Simulation summary

ScAlO3 in R3c by r2SCAN+rVV10 -> volume 9.7 Å^3/atom [experimental value: ScAlO3 (Pnma): volume = 9.30 Å³/atom (293 K, diffraction)]
Pt₂K₂B in I4cm, tetragonal by DFT (r2SCAN) -> volume 30.4 Å^3/atom
SnTi₂O₅ in P2₁/c, monoclinic by DFT (r2SCAN) -> volume 13.4 Å^3/atom
CoTc₃Zr₂ in R3̄m, rhombohedral by DFT (r2SCAN) -> volume 16.3 Å^3/atom
RhCa₂H₆ in P4/mmm, tetragonal by DFT (r2SCAN) -> volume 10.3 Å^3/atom
PbNaRbO₃ in C2/c, monoclinic by r2SCAN+rVV10 -> volume 16.9 Å^3/atom
CsAuO₂H₂ in C2, monoclinic by DFT (r2SCAN) -> volume 19.9 Å^3/atom
FeTi2S4 in Fd-3m by DFT (r2SCAN) -> volume 18.4 Å^3/atom
Al₂Be₂Cu₂Co₃ in I4mm, tetragonal by DFT (r2SCAN) -> volume 10.4 Å^3/atom
Ni₆MoTi in P6̄m2, hexagonal by DFT-PBEsol -> volume 11.4 Å^3/atom
Ca₂LiSbTe₄ in I4/mmm, tetragonal by rev-vdW-DF2 -> volume 30.4 Å^3/atom
Pd₃LaB in Pm3̄m, cubic by DFT (r2SCAN) -> volume 16.9 Å^3/atom [experimental value: volume = 15.13 Å³/atom (diffraction)]